Simulation summary

Formula	Symmetry	Functional	Remark	Bulk over shear modulus	Longitudinal sound speed [km/s]	Transverse sound speed [km/s]	Mean sound speed [km/s]	Debye temperature [K]	Minimum lattice thermal conductivity [W/(m K)]	experiment
CaCuF4	I4/mcm	DFT-r2SCAN	-	2.28	5.90	3.11	3.47	446	1.3	-
hexagonal InScZn	#186	DFT-r2SCAN	metallic, and in good metals electrons carry most of the heat	1.38	4.95	3.00	3.32	364	0.83	-
rhombohedral CrPdTe$_3$	#148	DFT-r2SCAN	metallic, and in good metals electrons carry most of the heat	3.21	3.53	1.66	1.87	190	0.45	-
AgNiF6	R-3	r²SCAN+U	-	1.37	3.92	2.38	2.63	340	0.91	-
orthorhombic Mn$_6$SiV$_5$	#65	DFT-r2SCAN	metallic, and in good metals electrons carry most of the heat	1.23	5.78	3.61	3.98	501	1.3	-
monoclinic P$_7$Y	#14	DFT-r2SCAN	-	1.46	6.05	3.61	4.00	445	1.0	-
monoclinic CoNiSn$_6$	#12	DFT-r2SCAN	metallic, and in good metals electrons carry most of the heat	1.95	4.13	2.28	2.54	270	0.62	-
monoclinic O$_7$Rb$_2$U$_2$	#14	DFT-r2SCAN	-	1.86	4.15	2.32	2.59	295	0.72	-
hexagonal Au$_2$Mg$_6$Pt	#189	DFT-r2SCAN	metallic, and in good metals electrons carry most of the heat	2.76	3.93	1.94	2.18	243	0.61	-
tetragonal Mn$_4$Zn$_5$	#139	DFT-r2SCAN	metallic, and in good metals electrons carry most of the heat	1.53	4.81	2.84	3.15	388	1.0	-
tetragonal HfPt$_8$	#139	DFT-r2SCAN	metallic, and in good metals electrons carry most of the heat	2.98	4.27	2.06	2.31	275	0.75	-
triclinic Ca$_2$NbO$_6$V	#2	r²SCAN+U	-	1.92	8.12	4.50	5.01	657	1.8	-
orthorhombic BaPdSn$_2$	#63	DFT-r2SCAN	metallic, and in good metals electrons carry most of the heat	2.09	3.66	1.98	2.20	216	0.46	-
CrGeIrO6	P42nm	r²SCAN+U	-	1.97	7.41	4.07	4.54	628	1.9	-
orthorhombic NiScZr	#62	DFT-r2SCAN	metallic, and in good metals electrons carry most of the heat	2.75	5.10	2.53	2.83	317	0.80	-
MgPtGa2	Cmcm	DFT-r2SCAN	metallic, and in good metals electrons carry most of the heat	3.37	4.11	1.89	2.13	247	0.66	-
orthorhombic Al$_7$CaZn$_5$	#44	DFT-r2SCAN	metallic, and in good metals electrons carry most of the heat	3.90	4.95	2.17	2.45	286	0.79	-
tetragonal Ca$_4$CuMg$_3$	#123	DFT-r2SCAN	metallic, and in good metals electrons carry most of the heat	2.19	4.66	2.48	2.77	269	0.57	-
tetragonal SbTi$_3$	#140	DFT-r2SCAN	metallic, and in good metals electrons carry most of the heat	1.85	5.68	3.18	3.54	401	0.97	SbTi3 (Pm-3n): Debye temperature = 251 K (polycrystal, calorimetric, T³ term of the low-temperature heat capacity)
monoclinic F$_6$NiZn$_2$	#12	r²SCAN+U	-	3.69	4.96	2.21	2.50	325	1.0	-
monoclinic MnO$_4$Ta	#12	r²SCAN+U	-	2.68	6.37	3.18	3.57	454	1.3	-
monoclinic Nb$_3$S$_2$Te$_4$	#12	r²SCAN+rVV10	metallic, and in good metals electrons carry most of the heat	1.43	3.32	2.00	2.21	226	0.48	-
tetragonal Au$_2$SbTb$_5$	#140	DFT-r2SCAN	metallic, and in good metals electrons carry most of the heat	2.55	3.21	1.63	1.83	182	0.40	-
cubic Ag$_3$Ge$_5$P$_6$	#217	DFT-r2SCAN	-	1.80	4.95	2.79	3.11	342	0.80	-
orthorhombic I$_2$O$_4$Pb$_3$Te	#38	DFT-r2SCAN	-	1.91	3.10	1.72	1.92	201	0.45	-
TaNi3	P21/m	DFT-r2SCAN	metallic, and in good metals electrons carry most of the heat	2.51	5.50	2.80	3.14	408	1.2	-
C26H22N6	P-1	r²SCAN+rVV10	-	1.72	4.11	2.35	2.61	375	1.1	-
tetragonal Bi$_{14}$O$_{24}$W	#87	DFT-r2SCAN	metallic, and in good metals electrons carry most of the heat	1.69	3.23	1.86	2.06	242	0.60	-
rhombohedral Ba$_3$Gd$_4$O$_9$	#146	DFT-r2SCAN	-	2.39	4.86	2.52	2.82	322	0.81	-
SmRh3Si2	P6/mmm	DFT-r2SCAN	metallic, and in good metals electrons carry most of the heat	1.74	6.13	3.50	3.89	459	1.1	-
orthorhombic AlCrO$_8$Pt$_2$	#71	DFT-r2SCAN	metallic, and in good metals electrons carry most of the heat	2.29	6.93	3.64	4.08	563	1.7	-
MnRh3In2	P-3m1	DFT-r2SCAN	metallic, and in good metals electrons carry most of the heat	2.19	5.16	2.75	3.07	365	0.95	-